Computed values

PBEsol+U gives SrMg2V2O8 (strontium magnesium vanadium oxide) (R3m) a theoretical band gap of 3.14 eV.

hybrid DFT (HSE06) gives the (11-20) face of Ni-Au-In compound NiAuIn2 (P-3m1) (slab thickness = 6.2 Å) a theoretical band gap of 0.00 eV.

DFT (r2SCAN) gives Co4Hf6Si3Ge3 (Amm2) a theoretical band gap of 0.00 eV.

HSEsol gives the (001) surface of CsI2Br (Pnma) (4.8 Å film) a theoretical band gap of 3.17 eV.

DFT-PBEsol gives the (10-10) surface of TiMoSi (P-62m) (11.9 Å film) a theoretical band gap of 0.00 eV.

EV93 predicts that the (11-20) surface of HgZn3S3Te (P3m1) (8.0 Å film) has a theoretical band gap of 1.69 eV.

HSE12 gives La3AuO6 (P2/m) a theoretical band gap of 3.80 eV.

optPBE-vdW predicts that a (100) slab of Ir-Zn compound IrZn8 (approx. thickness: 8 Å, orientation: {110} (parent cubic basis)) has a theoretical band gap of 0.00 eV.

DFT-PBEsol gives Rb2Li2ZnCdSe4 (C222) a theoretical band gap of 1.66 eV.

DFT-PBEsol predicts that alpha-tellurium dioxide (P41212) has a theoretical band gap of 2.86 eV. As measured, it has an optical gap of 3.69 eV (from a Tauc plot for an indirect gap, at room temperature, by diffuse reflectance, on a powder).

hybrid DFT (HSE06) predicts that the (110) surface of Sc3Pd2 (P4/mmm) (6.9 Å film) has a theoretical band gap of 0.00 eV.

LDA+SOC predicts that the (10-10) face of Mg6La2Ge3 (magnesium lanthanum germanide) (P-62m) (slab thickness = 21.3 Å) has a theoretical band gap of 0.00 eV.